We ran PET-OMAD-S+D3(BJ) (machine-learned potential) on Al2GaNP2 [Imm2, #44] (at 1.5 GPa) and found that its mean phonon thermal conductivity κ_ph at a temperature of 300 K is 29.96 W m-1 K-1 and its isotropic average of the lattice thermal conductivity tensor at room temperature in the absence of isotopic disorder is 30.57 W m-1 K-1. When AlGaB2N4 [Amm2, #38] (-0.8% biaxial strain parallel to (001)) is calculated with PET-OMAD-S (machine-learned potential), the mean phonon thermal conductivity κ_ph at a temperature of 300 K is 80.10 W m-1 K-1 and the isotropic average of the lattice thermal conductivity tensor at room temperature in the absence of isotopic disorder is 85.74 W m-1 K-1. We ran r2SCAN on ordered Zn0.5Cd0.5Te [P-4m2, #115] and found that its mean phonon thermal conductivity κ_ph at a temperature of 300 K is 6.302 W m-1 K-1, its κ_L (⊥ c, 300 K) is 6.630 W m-1 K-1 and its isotropic average of the lattice thermal conductivity tensor at room temperature in the absence of isotopic disorder is 6.460 W m-1 K-1. In experiments on Zn0.5Cd0.5Te (alloy, F-43m), the thermal conductivity is 2.473 W/(m K) (295 K, photopyroelectric diffusivity and effusivity). We ran PET-MAD-S 1.6+D3(BJ) (machine-learned potential) on ZnMg5O6 [P-3m1, #164] and found that its mean phonon thermal conductivity κ_ph at a temperature of 300 K is 16.98 W m-1 K-1, its κ_L (⊥ c, 300 K) is 20.03 W m-1 K-1, its κ_L,c(300 K) is 10.88 W m-1 K-1 and its isotropic average of the lattice thermal conductivity tensor at room temperature in the absence of isotopic disorder is 18.15 W m-1 K-1. When AgAuAl2O4 [P-3m1] (2 + 2 superlattice) is calculated with r2SCAN, the mean phonon thermal conductivity κ_ph at a temperature of 300 K is 36.68 W m-1 K-1, the κ_L (⊥ c, 300 K) is 42.50 W m-1 K-1, the κ_L,c(300 K) is 25.06 W m-1 K-1 and the isotropic average of the lattice thermal conductivity tensor at room temperature in the absence of isotopic disorder is 36.90 W m-1 K-1. We ran r2SCAN on CuAu-ordered InGaP2 [P-4m2] (1 + 1 superlattice) (remark: doubtful) and found that its mean phonon thermal conductivity κ_ph at a temperature of 300 K is 60.48 W m-1 K-1 and its isotropic average of the lattice thermal conductivity tensor at room temperature in the absence of isotopic disorder is 62.67 W m-1 K-1. When Zn2MgSe2Te [Cmc21, #36] is calculated with PET-OMat-S (machine-learned potential), the mean phonon thermal conductivity κ_ph at a temperature of 300 K is 7.641 W m-1 K-1 and the isotropic average of the lattice thermal conductivity tensor at room temperature in the absence of isotopic disorder is 7.911 W m-1 K-1. We ran PBEsol on VInO4-III and found that its mean phonon thermal conductivity κ_ph at a temperature of 300 K is 10.71 W m-1 K-1 and its isotropic average of the lattice thermal conductivity tensor at room temperature in the absence of isotopic disorder is 10.72 W m-1 K-1. We ran PET-OMat-S (machine-learned potential) on BaPbTi2O6 [Pmm2] (remark: doubtful: it relaxed to a cell whose proportions differ from the given one's by over 8%) and found that its mean phonon thermal conductivity κ_ph at a temperature of 300 K is 3.744 W m-1 K-1 and its isotropic average of the lattice thermal conductivity tensor at room temperature in the absence of isotopic disorder is 3.753 W m-1 K-1. When ordered Cd0.4Zn0.6O [R3m, #160] is calculated with PET-OMAD-S (machine-learned potential), the mean phonon thermal conductivity κ_ph at a temperature of 300 K is 5.316 W m-1 K-1, the κ_L (⊥ c, 300 K) is 6.641 W m-1 K-1 and the isotropic average of the lattice thermal conductivity tensor at room temperature in the absence of isotopic disorder is 5.491 W m-1 K-1. We ran r2SCAN on ZB InP and found that its mean phonon thermal conductivity κ_ph at a temperature of 300 K is 77.74 W m-1 K-1 and its isotropic average of the lattice thermal conductivity tensor at room temperature in the absence of isotopic disorder is 78.61 W m-1 K-1. Measurements on it find a thermal conductivity of 70 W/(m K) (cubic). We ran PET-MAD-S 1.6 (machine-learned potential) on thorianite (ThO2) (at 9 GPa) and found that its mean phonon thermal conductivity κ_ph at a temperature of 300 K is 18.94 W m-1 K-1 and its isotropic average of the lattice thermal conductivity tensor at room temperature in the absence of isotopic disorder is 18.95 W m-1 K-1. Experiment gives ThO2 (Fm-3m) at ambient pressure a thermal conductivity of 13 W/(m K) (300 K, sample density 9.1 g/cm3). When In3GaAs4 [Amm2] is calculated with PET-MAD-S 1.6+D3(BJ) (machine-learned potential), the mean phonon thermal conductivity κ_ph at a temperature of 300 K is 15.15 W m-1 K-1 and the isotropic average of the lattice thermal conductivity tensor at room temperature in the absence of isotopic disorder is 15.19 W m-1 K-1. Measurements on Ga0.25In0.75As (alloy, F-43m) find a thermal conductivity of 0.08 W/(cm K), or 8 W/(m K) (polycrystal, 300 K). When Sc2GaAl2N5 [R3m] is calculated with r2SCAN (remark: doubtful), the mean phonon thermal conductivity κ_ph at a temperature of 300 K is 9.239 W m-1 K-1, the κ_L,c(300 K) is 6.006 W m-1 K-1 and the isotropic average of the lattice thermal conductivity tensor at room temperature in the absence of isotopic disorder is 9.262 W m-1 K-1. We ran PET-OMAD-S+D3(BJ) (machine-learned potential) on GaInCu2S4 [I-4, #82] and found that its mean phonon thermal conductivity κ_ph at a temperature of 300 K is 7.468 W m-1 K-1, its κ_L (⊥ c, 300 K) is 7.575 W m-1 K-1, its κ_L,c(300 K) is 7.253 W m-1 K-1 and its isotropic average of the lattice thermal conductivity tensor at room temperature in the absence of isotopic disorder is 7.522 W m-1 K-1. We ran PET-MAD-S 1.6 (machine-learned potential) on ordered AlAs0.2Sb0.8 [Imm2, #44] (at 0.5 GPa) and found that its mean phonon thermal conductivity κ_ph at a temperature of 300 K is 28.54 W m-1 K-1 and its isotropic average of the lattice thermal conductivity tensor at room temperature in the absence of isotopic disorder is 29.05 W m-1 K-1. We ran r2SCAN on zinc-blende LaN and found that its mean phonon thermal conductivity κ_ph at a temperature of 300 K is 35.25 W m-1 K-1 and its isotropic average of the lattice thermal conductivity tensor at room temperature in the absence of isotopic disorder is 35.26 W m-1 K-1. When double perovskite ScLiK2F6 is calculated with r2SCAN, the mean phonon thermal conductivity κ_ph at a temperature of 300 K is 2.186 W m-1 K-1 and the isotropic average of the lattice thermal conductivity tensor at room temperature in the absence of isotopic disorder is 2.186 W m-1 K-1. We ran rVV10 on 1T-SnSe2 (remark: doubtful: two programs disagree under rVV10) and found that its mean phonon thermal conductivity κ_ph at a temperature of 300 K is 3.826 W m-1 K-1, its κ_L,c(300 K) is 0.979 W m-1 K-1 and its isotropic average of the lattice thermal conductivity tensor at room temperature in the absence of isotopic disorder is 3.874 W m-1 K-1. When it is measured, the thermal conductivity is 6.9 W/(m K) (single crystal, in the basal plane, 300 K, laser flash) and the thermal conductivity is 0.9 W/(m K) (single crystal, along c, 300 K, laser flash). When GaIn2P3 [I-4m2, #119] (at 1 GPa) is calculated with PET-OMat-S (machine-learned potential), the mean phonon thermal conductivity κ_ph at a temperature of 300 K is 38.98 W m-1 K-1, the κ_L (⊥ c, 300 K) is 42.86 W m-1 K-1 and the isotropic average of the lattice thermal conductivity tensor at room temperature in the absence of isotopic disorder is 39.83 W m-1 K-1. When SnSi3 [P3m1] is calculated with PET-OMat-S (machine-learned potential), the mean phonon thermal conductivity κ_ph at a temperature of 300 K is 38.63 W m-1 K-1, the κ_L (⊥ c, 300 K) is 44.52 W m-1 K-1, the κ_L,c(300 K) is 26.87 W m-1 K-1 and the isotropic average of the lattice thermal conductivity tensor at room temperature in the absence of isotopic disorder is 42.62 W m-1 K-1. When Cd6Te5Se [P31m, #157] is calculated with r2SCAN, the mean phonon thermal conductivity κ_ph at a temperature of 300 K is 4.284 W m-1 K-1, the κ_L (⊥ c, 300 K) is 4.171 W m-1 K-1, the κ_L,c(300 K) is 4.510 W m-1 K-1 and the isotropic average of the lattice thermal conductivity tensor at room temperature in the absence of isotopic disorder is 4.329 W m-1 K-1. We ran PET-MAD-S 1.6 (machine-learned potential) on TiGeO4 [Cmmm, #65] (+1.5% [001] uniaxial strain) and found that its mean phonon thermal conductivity κ_ph at a temperature of 300 K is 17.41 W m-1 K-1 and its isotropic average of the lattice thermal conductivity tensor at room temperature in the absence of isotopic disorder is 17.64 W m-1 K-1. We ran PET-OMAD-S (machine-learned potential) on SiSn [P-6m2] and found that its mean phonon thermal conductivity κ_ph at a temperature of 300 K is 31.46 W m-1 K-1, its κ_L (⊥ c, 300 K) is 34.09 W m-1 K-1, its κ_L,c(300 K) is 26.19 W m-1 K-1 and its isotropic average of the lattice thermal conductivity tensor at room temperature in the absence of isotopic disorder is 35.51 W m-1 K-1. We ran PBEsol on Ga3AgP2Se2 [P-4m2, #115] (remark: doubtful) and found that its mean phonon thermal conductivity κ_ph at a temperature of 300 K is 2.490 W m-1 K-1, its κ_L (⊥ c, 300 K) is 3.206 W m-1 K-1, its κ_L,c(300 K) is 1.058 W m-1 K-1 and its isotropic average of the lattice thermal conductivity tensor at room temperature in the absence of isotopic disorder is 2.518 W m-1 K-1. We ran PET-OMAD-S (machine-learned potential) on ZnBe3Se4 [P-43m, #215] (at 4 GPa) and found that its mean phonon thermal conductivity κ_ph at a temperature of 300 K is 33.19 W m-1 K-1 and its isotropic average of the lattice thermal conductivity tensor at room temperature in the absence of isotopic disorder is 38.28 W m-1 K-1. When Pb2MgSe3 [P-3m1, #164] (-1.2% biaxial strain parallel to (0001)) is calculated with PET-OMat-S (machine-learned potential), the mean phonon thermal conductivity κ_ph at a temperature of 300 K is 0.943 W m-1 K-1, the κ_L (⊥ c, 300 K) is 0.905 W m-1 K-1, the κ_L,c(300 K) is 1.020 W m-1 K-1 and the isotropic average of the lattice thermal conductivity tensor at room temperature in the absence of isotopic disorder is 0.946 W m-1 K-1. When BaSb2O6 [P-31m, #162] is calculated with PBEsol, the mean phonon thermal conductivity κ_ph at a temperature of 300 K is 7.267 W m-1 K-1, the κ_L (⊥ c, 300 K) is 9.069 W m-1 K-1, the κ_L,c(300 K) is 3.663 W m-1 K-1 and the isotropic average of the lattice thermal conductivity tensor at room temperature in the absence of isotopic disorder is 7.313 W m-1 K-1. When ordered AlP0.8As0.2 [I-4m2, #119] (at 2 GPa) is calculated with PET-OMat-S (machine-learned potential), the mean phonon thermal conductivity κ_ph at a temperature of 300 K is 43.11 W m-1 K-1, the κ_L (⊥ c, 300 K) is 51.02 W m-1 K-1 and the isotropic average of the lattice thermal conductivity tensor at room temperature in the absence of isotopic disorder is 43.11 W m-1 K-1. When Zn3Hg3Mg2S8 [P3m1, #156] is calculated with PBEsol (remark: doubtful), the mean phonon thermal conductivity κ_ph at a temperature of 300 K is 2.122 W m-1 K-1, the κ_L,c(300 K) is 0.903 W m-1 K-1 and the isotropic average of the lattice thermal conductivity tensor at room temperature in the absence of isotopic disorder is 2.164 W m-1 K-1. When ZnCdMgO3 [P3m1, #156] (-1% biaxial strain parallel to (0001)) is calculated with PET-MAD-S 1.6 (machine-learned potential), the mean phonon thermal conductivity κ_ph at a temperature of 300 K is 18.40 W m-1 K-1, the κ_L (⊥ c, 300 K) is 22.98 W m-1 K-1, the κ_L,c(300 K) is 9.222 W m-1 K-1 and the isotropic average of the lattice thermal conductivity tensor at room temperature in the absence of isotopic disorder is 19.71 W m-1 K-1. When ordered Ga0.75Al0.25Sb [Pmm2, #25] is calculated with PET-MAD-S 1.6 (machine-learned potential), the mean phonon thermal conductivity κ_ph at a temperature of 300 K is 38.52 W m-1 K-1 and the isotropic average of the lattice thermal conductivity tensor at room temperature in the absence of isotopic disorder is 39.22 W m-1 K-1.